HfZn3 (space group No. 221) | RPBE | atomic volume 17.0 Å^3/atom
MnCdSb2S2 (space group No. 6) | SevenNet-l3i5 (machine-learned potential) | atomic volume 22.2 Å^3/atom
PbMgSe2 (space group No. 187) | rVV10 | atomic volume 33.7 Å^3/atom
Co3NiB2 (space group No. 42), -0.75% uniaxial deformation along [010] | PET-OMat-S (machine-learned potential) | atomic volume 8.6 Å^3/atom
B2NP (space group No. 8), -2.4% uniaxial deformation along [001] | GFN1-xTB (tight binding) | atomic volume 9.7 Å^3/atom
PrZnPO (space group R-3m) | MACE-MPA-0 (machine-learned potential) | atomic volume 18.5 Å^3/atom
Fe2SiP (space group No. 26), moments aligned ferromagnetically | GGA-PBE | atomic volume 11.5 Å^3/atom
HfNaTeSe (space group No. 160), external pressure of 8 GPa | MACE-MPA-0 (machine-learned potential) | atomic volume 22.1 Å^3/atom
KLaSn2O6 (space group No. 123), (001) in-plane biaxial strain of +2.4% | RPBE+D3 | atomic volume 14.4 Å^3/atom
Mg2CdCaS4 (space group No. 8) | GGA-PBEsol | atomic volume 24.9 Å^3/atom
W3Mo2N5 (space group No. 38), (100) in-plane biaxial strain of +1.6% | GGA-PBEsol | atomic volume 10.2 Å^3/atom
WReO6 (space group No. 123), external pressure of 3 GPa | LDA | atomic volume 13.1 Å^3/atom
rock-salt rubidium bromide (space group No. 225), (110) in-plane biaxial strain of -1.5% | GGA-PBE | atomic volume 42.4 Å^3/atom; vs experimental value: unstrained RbBr (Fm-3m): volume 40.65 Å³/atom (diffraction)
Sc4Ga3N7 (space group No. 12) | GGA-PBEsol | atomic volume 10.5 Å^3/atom
Cd3ZnSe4 (space group No. 215) | GGA-PBE | atomic volume 28.1 Å^3/atom
Sr2NbSnO6 (space group P4/mmm), at 2.5 GPa | GGA-PBEsol | atomic volume 13.1 Å^3/atom
GeBi2Te4 (space group No. 166), external pressure of 8 GPa | LDA | atomic volume 27.3 Å^3/atom; vs experimental value: GeBi2Te4 (R-3m) at ambient pressure: volume 29.61 Å³/atom (diffraction)
Zr2GeSiO8 (space group No. 82), -1.2% uniaxial deformation along [001] | rigid-ion Morse (force field) | atomic volume 10.2 Å^3/atom
VAu4 (space group I4/m), +1.2% biaxial strain in the (110) plane | LDA | atomic volume 16.2 Å^3/atom
tin monocarbide (space group No. 186), P63mc before relaxation | MACE-MPA-0 (machine-learned potential) | atomic volume 16.1 Å^3/atom
rock-salt niobium(IV) carbide | AM05 | atomic volume 11.0 Å^3/atom; vs experimental value: volume 11.16 Å³/atom (diffraction)
lanthanum pyrosilicate (space group No. 11), (001) in-plane biaxial strain of +1.5% | GGA-PBEsol | atomic volume 14.9 Å^3/atom; vs experimental value: unstrained La2Si2O7 (P-1): volume 13.17 Å³/atom (diffraction)
LuPbAsI2 (space group No. 187) | r2SCAN+rVV10 | atomic volume 43.6 Å^3/atom
CuCo3 (space group No. 65) | RPBE | atomic volume 11.5 Å^3/atom